DFT results

Fe2Co3Ni3 (space group P4mm) by GGA-PBEsol => cell parameter a 3.488 Å, lattice parameter c 6.961 Å, density 9.111 g/cm³, mean nearest-neighbour distance 2.454 Å
delafossite TaAgN2 by r2SCAN meta-GGA => V/N 13.5 Å³ per atom
AgLi3 (space group P6_3/mmc) by SevenNet-l3i5 (machine-learned potential) => Voigt–Reuss–Hill shear modulus 8.44 GPa, aggregate Young's modulus Y (VRH) 22.84 GPa, elastic constant C11 35.41 GPa, elastic constant C12 25.01 GPa, elastic constant C13 15.97 GPa, elastic constant C33 47.03 GPa
VS2, freestanding sheet, +3% uniaxial strain in its plane, at right angles to a shortest lattice vector, other dimensions held by GGA-PBEsol => average DOS within approximately ±0.2 eV of the Fermi level 0.781 states/eV per atom, uniaxial membrane stress (negative in compression) 2.796 N/m
vacancy-ordered double perovskite Cs2TeCl6, -2% biaxial strain in the (001) plane by r2SCAN meta-GGA => average electron effective mass 0.65 m_0
CeLa3O4 (space group Amm2), at 15 GPa by GGA-PBE => magnetic moment per atom 0.60 μ_B/atom
Al8P4Sb3As (space group R3m), -1.5% biaxial strain in the (0001) plane by GGA-PBEsol => V/N 23.3 Å³ per atom
TaAlO4 (space group P2/c) by GGA-PBEsol => relative energy vs. the Pnc2 polymorph -28.97 meV/atom
cubic AlN (space group F-43m) by HSE06@PBE => calculated direct gap Eg,dir 5.517 eV; vs expt.: AlN (F-43m): smallest direct gap = 5.93 eV (film, spectroscopic ellipsometry)
SbVSe4 (space group P-6m2), +0.5% uniaxial strain along [11-20] by PBE+D3(BJ) => magnetic moment per atom 0.15 μ_B/atom
Sr2TiN2Br2 (space group I4/mmm), at 10 GPa by GGA-PBEsol => cell parameter a 4.013 Å, lattice parameter c 14.73 Å, density 5.753 g/cm³, mean nearest-neighbour distance 2.353 Å, shortest bond length from Sr to its first coordination sphere 2.546 Å, longest Sr bond length in the first coordination shell 2.546 Å
Ba2PNbO6 (space group P4/mmm) by MACE-MPA-0 (machine-learned potential) (remark: doubtful: it relaxed to a cell whose proportions differ from the given one's by over 8%) => incompressibility 111 GPa
Sb2STe2, freestanding sheet, -2.4% biaxial strain in its plane by GGA-PBE => E_vac − E_VBM 5.01 eV
CuScW2O8 (space group P2) by GGA-PBEsol => ΔHf -2.29 eV/atom
Ti3SrBa2O9 (space group Cmmm), at 10 GPa by GGA-PBEsol => calculated band gap 1.89 eV
fluorite CdF2, at 4.5 GPa by HSE06@PBE => calculated direct gap Eg,dir 5.701 eV; vs expt.: CdF2 (Fm-3m) at ambient pressure: smallest direct gap = 8.7 eV
MoW2TaS8 (space group P-6m2), +1% biaxial strain in the (0001) plane by PBE+D3(BJ) => V/N 18.0 Å³ per atom
V2N (space group I4_1/amd) by SevenNet-l3i5 (machine-learned potential) => lowest Γ-point phonon frequency excluding acoustic modes (imaginary reported as negative) 180.6 cm-1
Mn2Ta (space group P6_3/mmc), -3% biaxial strain in the (10-10) plane by GGA-PBE (remark: doubtful) => magnetic moment per atom 0.00 μ_B/atom
cubic Laves phase Cr2Ta by r2SCAN meta-GGA (remark: doubtful: it includes the strain energy of another functional's geometry) => ΔHf 0.07 eV/atom; vs expt.: formation enthalpy = -27 kJ/mol (at 298 K, from earlier thermochemical measurements)
GaAl3N4 (space group P-43m) by SCAN => calculated band gap 4.02 eV; vs expt.: Al0.75Ga0.25N (alloy, wurtzite, P63mc): band gap = 5.25 eV (film, 300 K, deep-UV photoluminescence)
Co5HgF12 (space group Cmmm) by PBE+U => magnetic moment per atom 0.83 μ_B/atom
4H-GeC, -1% biaxial strain in the (0001) plane by r2SCAN meta-GGA => V/N 11.7 Å³ per atom
CrO3 (space group Ama2) by PBE+D3(BJ) (remark: doubtful) => hole effective mass mh* harmonically averaged over directions 2.548 m_0
beta-BiI by PET-OMAD-S+D3(BJ) (machine-learned potential) => V/N 35.7 Å³ per atom; vs expt.: volume = 39.78 Å³/atom (diffraction)
B2NAs (space group R3m) by GGA-PBE => V/N 10.0 Å³ per atom
olivine MnLiPO4 by PBE+U => cell parameter a 10.57 Å, lattice constant b 6.166 Å, lattice parameter c 4.788 Å; vs expt.: a = 10.419, b = 6.088, c = 4.73 Å (150 K, four-circle X-ray diffraction, on the paper's own axes)
Mg2AsH (space group P4/mmm) by GGA-PBE => incompressibility 58 GPa
TaSbO5 (space group Cmmm) by r2SCAN meta-GGA => density 4.934 g/cm³, mean nearest-neighbour distance 1.899 Å, cell parameter a 7.456 Å, lattice constant b 9.284 Å, lattice parameter c 7.442 Å, Sb-site bond length averaged over the 5 nearest neighbours 1.907 Å
FeNa2O3 (space group Cmc2_1) by PBE0 (remark: doubtful: the step to a band edge, which was taken from another method's bands, may not hold here) => calculated band gap 2.90 eV
NbTaLiNaO6 (space group R3) by GGA-PBE => ΔHf -2.59 eV/atom
SiGe (space group Pmm2), +1.6% biaxial strain in the (001) plane by GFN1-xTB (tight binding) => lowest Γ-point phonon frequency excluding acoustic modes (imaginary reported as negative) 78.25 cm-1